Calculated properties

| Compound | Symmetry | Theory | Polycrystalline shear modulus G [GPa] | E_iso [GPa] | Poisson's ratio of a randomly oriented polycrystal | Elastic stiffness coefficient c11 [GPa] | Elastic stiffness coefficient c12 [GPa] | Elastic stiffness coefficient c13 [GPa] | measured |
|---|---|---|---|---|---|---|---|---|---|
| AlCTi2 MAX phase | - | rev-vdW-DF2 | 116 | 273 | 0.178 | 308 | 63.2 | 63.3 | shear modulus 119 GPa (polycrystal, resonant ultrasound spectroscopy), Young's modulus 277 GPa (MAX phase), Poisson's ratio 0.19 |
| epsilon-FeSi | P213 | HSE06 | 122 | 288 | 0.180 | 295 | 77.4 | 77.4 | shear modulus 116.5 GPa (ultrasonic interferometry with synchrotron X-rays), Young's modulus 312 GPa (polycrystal, 273 K, flexural resonance), C11 346.3 GPa (single crystal, 6.5 K, ultrasonic pulse-echo), C12 113 GPa (single crystal, 300 K) |
| manganese(II) metasilicate | P21/c, monoclinic | vdW-DF-cx | 40.0 | 104 | 0.294 | 133 | 57.5 | 57.9 | - |
| alpha-titanium | P63/mmc, hexagonal | PBEsol | 47.1 | 125 | 0.326 | 184 | 88.4 | 83.0 | shear modulus 45 GPa, Young's modulus 110 GPa (annealed), Poisson's ratio 0.32 (298 K), C11 162.4 GPa (α, hexagonal close-packed, single crystal, 298 K, adiabatic), C12 92 GPa (hcp), C13 69 GPa (hcp) |